crystal & space group & case & functional & remark & calculated min. direct gap [eV] & expt. \\
\hline
wolframite-type MgWO$_4$ & P2/c & (010) slab, 5.8-Å-thick slab & r²SCAN & - & 4.427 & bulk MgWO4 (wolframite, P2/c): band gap 4.06 eV (direct, optical absorption) \\
rhombohedral SnSb$_2$Te$_4$ & R-3m & freestanding sheet, layer count 2 & optB88-vdW & - & 0.361 & - \\
monoclinic ordered SnS$_{0.5}$Te$_{0.5}$ & Cm & (010) slab, 8.5-Å-thick slab & LDA & - & 0.739 & - \\
O2-LiCoO₂ & P6₃mc & (112̄0) slab, 5.6 Å film & PBE+U & - & 0.764 & - \\
AlAs & - & (110) slab, 16.1-Å-thick slab & r²SCAN & - & 1.937 & bulk AlAs (F-43m): smallest direct gap 3.13 eV \\
monoclinic BaTeO$_3$ & P2$_1$/m & - & HSE06@PBE & - & 3.885 & smallest direct gap 3.8 eV (powder, diffuse reflectance) \\
rhombohedral Y$_2$Ni$_2$BiSb & R3m & - & PBE & - & 0.964 & - \\
monoclinic ordered Sn$_{0.25}$Si$_{0.75}$ & C2/m & (100) slab, 9.9 Å layer with hydrogen surface passivation & HSE06@PBE & - & 1.586 & - \\
monoclinic InGa$_5$Te$_6$ & Cm & freestanding sheet, 1 monolayer & PBE0@PBE & - & 3.070 & - \\
monoclinic ordered PbSe$_{0.75}$Te$_{0.25}$ & C2/m & (100) slab, 21.4-Å-thick slab & HSEsol & - & 0.975 & - \\
β-KBiS$_2$ & - & (11-20) slab, 6.1-Å-thick slab & HSE06@PBE & - & 1.356 & bulk KBiS2 (alloy, Fm-3m): band gap 1.23 eV (diffuse reflectance) \\
trigonal Ga$_2$AlP$_2$As & P3m1 & - & HSE06@PBE & - & 2.181 & - \\
GaSb & - & film, in (11-20) orientation,, approximately 8 Å thick, with As on the outermost Sb sites & HSE06 & - & 2.012 & - \\
w-BN & P63mc & - & PBEsol & - & 8.137 & BN (hexagonal (h-BN), P63/mmc): smallest direct gap 6.4 eV (film, 300 K, photocurrent spectroscopy) \\
monoclinic ordered Sc$_{0.8}$In$_{0.2}$N & C2/m & - & HSE06+D3(BJ) & - & 2.387 & - \\
BaS2 & Cmmm & (100) surface, 8.6 Å film & PBE & - & 0.994 & - \\
beta-Ga$_2$O$_3$ & - & (100) slab, 17.9-Å-thick slab & HSE06@PBE & - & 3.961 & bulk Ga2O3 (β, C2/m): smallest direct gap 4.9 eV (ARPES) \\
cassiterite (SnO$_2$) & - & (001) slab, 4.8-Å-thick slab & HSE06@PBE & - & 2.265 & SnO2 (P42/mnm): band gap 3.5 eV (n-type electrode) \\
B20 RuGe & - & - & revPBE & doubtful: the gap is so narrow that the bands may be crossed or inverted & 0.250 & band gap 0.15 eV (B20 cubic, ceramic, electrical resistivity) \\
zinc-blende BeTe & - & (110) slab, 6.0-Å-thick slab & HSE06 & - & 2.610 & bulk BeTe (zinc blende, F-43m): smallest direct gap 4.1 eV (300 K, optical reflection) \\
sinoite (Si$_2$N$_2$O) & - & (010) slab, 11.1-Å-thick slab & PBE & - & 3.153 & - \\
orthorhombic HfZr$_2$TiO$_8$ & Cmmm & (010) slab, 6.8-Å-thick slab & PBE & - & 3.534 & - \\
monoclinic Li$_2$CO$_3$ & - & (001) slab, 5.8-Å-thick slab & HSE06@PBE & - & 6.807 & bulk Li2CO3 (C2/c): optical gap 7.5 eV (roughly, between 7.1 and 7.6 eV by the onset's assumed shape, at 295 K, by reflection electron energy loss spectroscopy) \\
HInO2 & Pmn21 & (110) surface, 13.6 Å film & r²SCAN & - & 2.173 & HInO2 (Pmn21): optical gap 3.7 eV (at an unstated temperature, by diffuse reflectance, on a powder) \\